Calculated properties

RPBE on rescaled r2SCAN geometries run on NbP (I41md), free-standing 1.09 nm thick (112) film, 10 atomic layers, unlike faces with the top one Nb-terminated, 300 K, current along [1-10] (remark: not checked against measurements; functionals differ widely on its moments) finished: width-normalised Sharvin conductance G_Sh/W = 3.54 G₀/nm, ballistic conductance per unit cross-sectional area = 0.249 ×10¹⁵ S/m², ballistic conductance per unit area relative to bulk = 3.64, electrical conductivity normalized to the bulk value for the same constant relaxation time = 1.77
r2SCAN+rVV10 run on Ti single atom on freestanding 1H-MoS2 (monolayer) with a 21.8° tilt grain boundary of 5-7 dislocation cores and Mo-Mo bonds, in its adsorbed configuration finished: net Bader charge of Ti = 1.36 e, Hirshfeld spin moment of Ti = 0.77 Bohr magnetons, M_tot = 0 Bohr magnetons, minimum Ti–S distance = 2.30 angstrom, minimum Ti–Mo distance = 2.58 angstrom
RPBE on rescaled r2SCAN geometries run on one fluorine atom introduced into the amorphous Ta4N5 structure, in one cell, at the most stable site, with nearby atoms Ta 2.23, Ta 2.26, N 2.44, Ta 2.65, Ta 2.73 Å away, without zero-point energy (remark: not checked against measurements; a learned potential made the glass) finished: absorption energy per atom at the most stable site relative to F2 gas = -3.50 eV
r2SCAN ΔSCF run on InGaZnO4 in the amorphous state, Ga atom (with a share of the trapped electrons; neighbours O at 1.90, 1.93 and 1.94 Å; nearest metal Zn at 2.49 Å; 3.8 Å from the defect) at an O vacancy (charge 0; the missing O was bonded to 2 Ga and 1 Zn; nearest metals Ga at 2.3 Å, Zn at 2.7 Å, Ga at 3.1 Å, Ga at 3.2 Å and Zn at 3.5 Å) (remark: not checked against measurements; a learned potential made the glass; includes a lasting rearrangement of the glass) finished: ΔE_B(Ga 2p) with respect to the pristine-film Ga average = -0.72 eV
PBE0-D3(BJ)//ωB97X-D3(BJ) run on the gas-phase dissociative electron attachment e⁻ + Zr(MeCp)2Me(OMe) → Zr(MeCp)2Me + OCH3⁻ (remark: not checked against measurements) finished: thermochemical threshold E_th(0 K) = 2.76 eV
ωB97X-D3(BJ) run on gaseous MoO2FCl⁺, doublet, cation of: chlorofluorodioxomolybdenum finished: largest Cl–Mo–O bond angle = 110 °, smallest F–Mo–O bond angle = 110 °, largest F–Mo–O bond angle = 113 °, ∠O–Mo–O = 100 °
r2SCAN+rVV10 run on a free-standing (100) film of 8 cation layers cut from rock salt (Fm-3m) MgO, 2×2 cell, with 1 × (O replaced by 2 F) on each face per 35 Å² cell (remark: not checked against measurements) finished: cation sublattice layer spacing L1–L2 (L1 at the surface, both faces averaged) = 2.208 angstrom, cation sublattice layer spacing L2–L3 (L1 at the surface, both faces averaged) = 2.092 angstrom, cation sublattice layer spacing L3–L4 (L1 at the surface, both faces averaged) = 2.099 angstrom, cation sublattice layer spacing L4–L5 (L1 at the surface, both faces averaged) = 2.096 angstrom
optB88-vdW//rev-vdW-DF2 run on *Al(CH3)Br → *AlBr + *CH3 on the Al-terminated (110) facet of Al3Ti (remark: the same calculation in rev-vdW-DF2 missed its lab check; the top lies below the separated reactants or products) finished: activation energy from the adsorbed reactant = 0.46 eV
HSE06 ΔSCF on r2SCAN geometries run on wurtzite AlN (P63mc), Sb on N's site, charge 0, atom: N with 5 Al at 1.93 to 2.40 Å, 4.8 Å from the defect (remark: such values missed their lab check) finished: N 1s core-level binding energy shift from the defect-free crystal = 0.44 eV
PBEsol ΔSCF on r2SCAN+rVV10 geometries run on H/Si(100)-(2×1) (1 ML, one H per dimer atom), Mo atom (in C10H24MoN3; bonded to 3 N, and to Si of the surface) of the adsorbed product of the step Si-H* + Mo(NtBu)2(NMe2)2 → Si-Mo(NtBu)2(NMe2)* + HNMe2, adsorbed at a surface density of 0.85 × 10¹⁴ per cm² (remark: its lab check passed, but had no case like this; its calibration, in a metal, may not carry over; the product may have lower forms; less sure for a transition metal in a compound) finished: Mo 3d5/2 XPS binding energy referred to the vacuum level of the surface before adsorption and calibrated to a single measured peak = 234.20 eV
r2SCAN + Landauer transport run on asymmetric 22.6° grain boundary (13 -11 3)/(7 13 -9) (Σ13) in CsCl-type RuAl (remark: this method missed its lab check on pure metals' clean boundaries) finished: RA = 1.24 fΩ m², R̄ (incident from (13 -11 3) grain) = 62.9 %, R̄ (incident from (7 13 -9) grain) = 63.1 %, ballistic Landauer conductance per unit area = 0.5070 ×10¹⁵ S/m²
scalar-relativistic r2SCAN run on two-atom system of uncharged Rb and In in free space, μ < 0 if In is δ−, lowest-energy electronic solution found finished: dipole moment with the atoms 1.3 Å apart = -6.71 D, dipole moment with the atoms 1.4 Å apart = -7.07 D, dipole moment with the atoms 1.5 Å apart = -7.31 D, dipole moment with the atoms 1.6 Å apart = -7.46 D, dipole moment with the atoms 1.8 Å apart = -7.56 D, dipole moment with the atoms 2 Å apart = -7.56 D
HSE06 on r2SCAN geometries run on amorphous multicomponent oxide with In, Ga and Zn cations in a mole ratio of 3:1:1, O atom (bonded to 4 In at 2.14 to 2.20 Å), quenched, defect-free, sample ID 2 (remark: such values missed their lab check; a learned potential made the glass; the sign means little, as η is near 1) finished: NQCC C_Q for ¹⁷O = -1.84 MHz
PBEsol run on tantalum (Im-3m), under uniaxial compression along [100], all other stress components relaxed (remark: not checked against measurements; the functionals may not fail in the same way) finished: ideal compressive strength (first maximum of the true stress) = 32.5 GPa, engineering compressive strain at the ideal compressive strength = 17.5 %
r2SCAN+rVV10 run on free-standing (011) slab of polar orthorhombic (Pca21) Hf0.5Zr0.5O2 with 4 cation layers, P_s along c, interleaved Hf and Zr atomic layers, H⁺(ads) on the negative surface and OH⁻(ads) on the positive, 1 each per 37 Å² cell (remark: not checked against measurements) finished: mean M–(μ_2-O) bond distance on the face with positive bound charge = 1.98 angstrom, average Bader charge of 2-fold coordinated O on the positive polar surface = -1.25 e, mean M–(μ_3-O) bond distance on the face with positive bound charge = 2.10 angstrom, average Bader charge of 3-fold coordinated O on the positive polar surface = -1.29 e, d_avg(OH–cation) for 1-coordinate OH at the positive polar surface = 1.93 angstrom, ⟨q_Bader⟩ for OH coordinated by 1 cation on the positive polar face = -0.63 e
r2SCAN-D4/SMD//B3LYP-D4 run on aqueous cleavage of the Si-O bond of Si(CH3)3-OSi(OH)3 (a cluster model of a silylated oxide or low-k film) by HF2⁻ with NH4⁺, 3 additional explicit water molecules, 1 M preassociated etchant, direct pathway without adduct formation (remark: this method missed its lab check) finished: Gibbs free energy of association of the separated reactants into the reactant complex at 25 °C = 7.6 kJ/mol, free energy of activation (ΔG‡) measured from the separate reactants for Si-O bond rupture accompanied by Si-F bond formation and hydrogen transfer at 25 °C = 77.7 kJ/mol, free energy of the product complex with respect to the isolated reactants at 25 °C = 10.8 kJ/mol
optB88-vdW//rev-vdW-DF2 run on scission of SiCl2CH3* into SiClCH3* and Cl* on the (100) face of the δ phase of Ni2Si terminated by Ni (axes b < a < c) (remark: the same calculation in rev-vdW-DF2 missed its lab check) finished: activation energy from the adsorbed reactant = 0.25 eV
optB88-vdW//r2SCAN+rVV10 run on clean (100) surface of TiN, reaction EtSH → SEt* + H* (by S-H scission, on the surface's metal atoms; EtSH = ethanethiol), in-plane cell area 1.16 nm² (remark: r2SCAN+rVV10 missed its lab check on barriers; a structure isn't fully relaxed) finished: E_a from the adsorbed state = 0.64 eV, E_TS − E(separated reactants) = -0.20 eV
RPBE run on the (40-41)[1-210] symmetric tilt grain boundary in hcp Ru (remark: not checked against measurements) finished: work of separation (W_sep) = 4.07 J/m²
r2SCAN+rVV10 on rescaled rev-vdW-DF2 geometries run on single Ru-for-Ir substitution 4.4 Å under the mixed Al–Ir termination of IrAl(110) (remark: the same calculation in rev-vdW-DF2 missed its lab check on pure metals) finished: formation energy of substitutional Ru on the Ir site (referenced to the elemental solids) = 0.15 eV
LAK ΔSCF on r2SCAN geometries run on monoclinic HfO2(010) between TiN(001) electrodes, Hf atom (bonded to 6 O at 1.99 to 2.26 Å and 1 N at 2.69 Å; 2.7 Å into the monoclinic HfO2(010) from the electrode's outer plane) in a stack (remark: atoms' shifts narrowly missed their lab check; one small model of the interface; the stack has a lower, rebuilt form; a final state screened by an electron from the metal, up to 1 eV under the poorly screened one; the oxide's binding energies are probably too high) finished: Fermi-referenced Hf 4f binding energy of the solid minus the vacuum-referenced value for HfF4 gas = -8.01 eV
r2SCAN run on copper (Fm-3m), cleavage along a (111) plane doped with Sn at Cu sites, Sn areal density 4.52 nm⁻², i.e. 1 per 4 in-plane primitive cells, uncharged cell, interlayer spacing 2.06 Å at the cut finished: cleavage stress σ at an opening of 0.25 Å (unrelaxed) = 14.3 GPa, cleavage stress σ at an opening of 0.45 Å (unrelaxed) = 16.5 GPa, cleavage stress σ at an opening of 0.65 Å (unrelaxed) = 15.5 GPa, cleavage stress σ at an opening of 0.9 Å (unrelaxed) = 12.8 GPa, cleavage stress σ at an opening of 1.4 Å (unrelaxed) = 7.50 GPa, cleavage stress σ at an opening of 2.2 Å (unrelaxed) = 2.37 GPa
RPBE run on Heusler Ga2IrLi finished: unit-cell parameter a = 6.143 angstrom; vs observed: a = 6.032 Å (295 K, powder X-ray diffraction)
r2SCAN+rVV10 run on ML-MoS2 with a substitutional Cl density of 5.7 nm⁻² on S sites, 1.40 nm² slab cell (remark: a rebuilt layer, which a real surface needn't reach; from a provisional projection) finished: mean ICOHP in the starting surface of the molybdenum–sulfur back bonds that remain intact, surface Mo subsequently bonded to 1 added Cl = -3.46 eV, ICOHP_avg,after of retained Mo–S back bonds for surface Mo coordinated by 1 added Cl = -3.42 eV
vdW-DF2 run on HfCl4 adsorbed on bare Re(0001), coverage 0.95 per nm², intact (remark: the same calculation in r2SCAN+rVV10 missed its lab check) finished: electronic adsorption energy ΔE_ads, exothermic negative = -0.92 eV
LDA run on HfO2 in the tetragonal P42/nmc structure with Y replacing 3.12% of the cations and F replacing 1.56% of the anions, fully relaxed, single Hf31YO63F SQS (remark: the same calculation in r2SCAN+rVV10 missed its lab check) finished: energy relative to the polar o-phase (Pca2_1) = 65.6 meV per formula unit
HSE06 run on defect complex V_O + 2 F near the heterointerface of an amorphous SiO2 film on amorphous InGaZnO4, 1.6 Å from interface 1 on the amorphous SiO2 side (remark: one site in one model) finished: total spin moment in charge state 0 = 0.00 Bohr magnetons
HSE06 run on α-alumina, interstitial Al, charge 0, spin 1/2, about C3 symmetry, nucleus: O with 4 Al at 1.83 to 2.02 Å, 3.67 Å from the atom with the most spin, mean of 3 alike (remark: the state is in doubt) finished: isotropic hyperfine interaction with the oxygen-17 nucleus = -4.38 MHz, anisotropic ¹⁷O hyperfine coupling constant b (A∥ = a + 2b) = -0.39 MHz, ¹⁷O quadrupole coupling constant = 2.04 MHz, asymmetry parameter η = 0.29, integrated spin magnetization in the atom's Voronoi volume = 0.002 electrons, p-orbital spin population in the atom's PAW sphere = 0.001 electrons
HSE06-D3(BJ) on r2SCAN+rVV10 geometries run on antiparallel SnSe2 bilayer at the midpoint of the sliding path from AbC AcB to AbC BaC, under +2% biaxial strain, stacking listed bottom to top, anions in uppercase (remark: not checked against measurements; sensitive to the layer spacing, which this method didn't relax) finished: stacking energy with respect to AbC AcB = 35.34 meV per unit cell
r2SCAN run on amorphous multicomponent oxide with In, Ga and Zn cations in a mole ratio of 2:1:2, O atom (bonded to 1 In and 2 Zn; 3.26 Å from the defect) at an O vacancy holding two H (charge +2; as one H on metal and a hydroxyl; the missing O was bonded to 1 In, 1 Ga and 2 Zn; nearest metals Zn at 1.8 Å, Zn at 2.0 Å, Ga at 2.2 Å, In at 2.9 Å and Zn at 3.3 Å) (remark: such values missed their lab check; a learned potential made the glass) finished: NQCC C_Q for ¹⁷O = 4.10 MHz, electric field gradient asymmetry parameter = 0.50
transition-state theory on rev-vdW-DF2//r2SCAN+rVV10 run on clean (110) surface of tungsten, H2 adsorbed on a full inhibitor layer of acetylacetone (enol) (bound by Hacac → C5H7O2* + ½ H2; 2.7 per nm²), in-plane cell area 1.48 nm² (remark: r2SCAN+rVV10 missed its lab check on layers' densities and losses) finished: 150 °C rate constant for desorption as the intact molecule, as log10(k/s⁻¹) = 12.8, 250 °C rate constant for desorption as the intact molecule, as log10(k/s⁻¹) = 12.7, 350 °C rate constant for desorption as the intact molecule, as log10(k/s⁻¹) = 12.6, 450 °C rate constant for desorption as the intact molecule, as log10(k/s⁻¹) = 12.6
binary-encounter-Bethe (BEB) theory on Hartree-Fock orbitals with an ωB97M-V threshold run on gaseous WOBr4, name: tetrabromooxotungsten (remark: not checked against measurements; Hartree-Fock's electronic state may differ from DFT's) finished: total electron-impact ionization cross section at 100 eV = 18.7 Å², total electron-impact ionization cross section at 200 eV = 14.4 Å², total electron-impact ionization cross section at 500 eV = 8.33 Å², total electron-impact ionization cross section at 1000 eV = 5.02 Å²